First-principles data

We ran PBE+D3 on hcp gold (P6$_{3}$/mmc) (+0.8% biaxial strain in the (11-20) plane) and found that its V/N is 17.2 Å³/atom. In the lab, unstrained Au (P63/mmc) shows a volume of 17.77 Å³/atom (diffraction).